Computed values

Ta-Nb-Ga compound TaNbGa6 (#123), zinc replacing gallium (next to 8 Ga and 4 Ta), 1 in 24 / PET-MAD-S 1.6 (machine-learned potential) / energy of substitution: 0.0 eV
ZnSnO3 (zinc metastannate) (#12), (001) surface, 7.6 Å film / DFT (r2SCAN) / VBM depth below vacuum: 8.0 eV
orthorhombic tridymite (silica) (#20), (110) surface, 13.2 Å film / MACE-MPA-0+D3(BJ) (machine-learned potential) / surface energy per unit area: 1.8 J/m²; vs lab value: SiO2 (phase not stated): mean surface energy = 0.2577 J/m² (powder, filler surface in air, sum of dispersion and polar components, gravimetric wetting measurement)
(110) rock-salt yttrium nitride surface (#225), 5.2 Å film / DFT (PBEsol) / work function: 2.8 eV
Co2ZrSi2 (cobalt zirconium silicide) (#139) / DFT (PBE) (remark: doubtful: it includes the strain energy of another functional's geometry) / formation energy: -0.8 eV per atom
CaCuP (calcium copper phosphide) (#194) / WC (remark: doubtful: the average over energy may be far from the value at the Fermi level itself, and can even change the other way) / density of states within about 0.4 eV of the Fermi energy: 0.194 states/eV per atom
rock-salt NaCl (Fm-3m), (110) surface, 6.0 Å film / DFT (PBE) / calculated direct gap Eg,dir: 4.004 eV; vs lab value: bulk NaCl (Fm-3m): band gap = 8.8 eV (single crystal, approximate, from Wannier-Mott exciton series limit)
In4P2AsSb (Pm) / PET-OMat-S+D3(BJ) (machine-learned potential) / compression modulus: 53 GPa
α-silicon nitride, gallium replacing silicon (site 2 of 2), 1 in 12 / DFT-LDA / lattice parameter a: 7.834 angstrom / c: 5.606 angstrom / average of the 4 shortest interatomic distances from the doping site: 1.864 angstrom / relative change in volume per atom: 2.182 %
MgZn3CdO5 (magnesium zinc cadmium oxide) (#8) / DFT (PBEsol) / average bond length from Zn to its 4 closest atoms: 1.975 angstrom / average bond length from Cd to its 4 closest atoms: 2.178 angstrom
WMo2VSe8 (P-6m2), neutral Mo vacancy, 36-atom cell / DFT (PBE) / density of states within about 0.4 eV of the Fermi energy: 0.412 states/eV per atom / spin polarization ratio near the Fermi energy: -6.57 % / net spin magnetization integrated over the cell: 3.099 Bohr magnetons / maximum atom-resolved spin moment: 1.107 Bohr magnetons
tetragonal cesium lead iodide / DFT (PBE) / lattice parameter a: 8.835 angstrom / c: 6.507 angstrom / volumetric mass density: 4.713 g/cm³ / average distance from each atom to its closest neighbor: 3.386 angstrom / average bond length from Pb to its 6 closest atoms: 3.239 angstrom; vs lab value: a = 8.827, c = 6.299 Å (β, tetragonal perovskite, high-temperature phase)
BiSbTe3 (#160), 2D sheet, 1 layer / HSE06@PBE / calculated band-gap energy: 1.2 eV
Cs4SnPb3I12 (cesium tin lead iodide) (#229) / optB88-vdW / directionally averaged hole effective mass (harmonic mean): 0.129 m0
TaNbC2 (tantalum niobium carbide) (#187), neutral tantalum self-interstitial, 32-atom cell, from the pure elements / DFT (PBE) (remark: doubtful: it includes the strain energy of another functional's geometry) / E_f: 5.7 eV
HgCdS2 (mercury cadmium sulfide) (#8), neutral sulfur vacancy (site 1 of 6), 36-atom cell, from the pure elements / DFT-LDA (remark: doubtful: it includes the strain energy of another functional's geometry) / E_f: 2.4 eV
SrHfSbBi (#160) / PET-MAD-S 1.6 (machine-learned potential) (remark: without LO-TO splitting) / highest optical phonon frequency at Γ: 147 1/cm
Al2CO (aluminum monoxycarbide) (#187), neutral carbon vacancy, 32-atom cell, from the pure elements / r2SCAN+rVV10 (remark: doubtful: it includes the strain energy of another functional's geometry) / E_f: 5.1 eV
AlB2-type NbB2 (P6/mmm), (11-20) surface, 9.3 Å film / DFT-LDA / work function: 5.0 eV; vs lab value: NbB2 (P6/mmm): work function = 3.65 eV (thermionic emission)
Pb3GeSe4, sheet / HSE06@PBE (remark: doubtful) / CBM depth below vacuum: 2.9 eV
B1 aluminum nitride / DFT-LDA (remark: doubtful: it includes the strain energy of another functional's geometry) / formation energy: -1.9 eV per atom; vs lab value: AlN (P63mc): formation enthalpy = -318 kJ/mol (298 K, Kubaschewski thermochemical tables)
MoP (molybdenum phosphide) (#194), (10-10) surface, 5.5 Å film / revPBE (remark: doubtful: it includes the strain energy of another functional's geometry) / surface energy per unit area: 1.4 J/m²
(11-20) Zn2SSe surface (#156), 3.9 Å film / HSE06@PBE / calculated direct gap Eg,dir: 3.938 eV
Be4Zn6Se3STe6 (#6) / DFT (PBE) / conduction-band effective mass: 0.14 m0
Sb4S3Te3 (#8) / PBE+D3(BJ) / formation energy: -0.2 eV per atom
Co4HfZrSi4 (Cmmm), Ge substituting for Si (site 1 of 2), 25% Ge / DFT (PBE) / density of states within about 0.4 eV of the Fermi energy: 0.618 states/eV per atom
(10-10) In6P3SbAs2 surface (#157), 19.2 Å film / DFT (PBEsol) / average distance from each atom to its closest neighbor: 2.574 angstrom / height difference between the highest and lowest nuclei in the film: 17.81 angstrom / shortest interatomic distance: 2.488 angstrom
W (tungsten), (311) surface, 6.7 Å film / spline MEAM (force field) / surface energy per unit area: 3.6 J/m²; vs lab value: W (Im-3m): mean surface energy = 2.8 J/m² (solid-vapor surface)
c-boron phosphide, neutral boron vacancy, 54-atom cell, P-rich / DFT (PBE) (remark: doubtful) / E_f: 2.8 eV
ZrPt2Se2S4, 2D sheet / GFN1-xTB (tight binding) / directionally averaged hole effective mass (harmonic mean): 1.377 m0
Pb2STe (#166), neutral sulfur vacancy, 28-atom cell / DFT (PBEsol) / mean radial shift ⟨Δr⟩ of the defect's first neighbours (negative if inward): -0.052 angstrom / largest displacement of a host atom: 0.068 angstrom
HfTiS4 (hafnium titanium sulfide) (#10), 2D sheet, 2 layers / DFT-LDA / calculated band-gap energy: 0.2 eV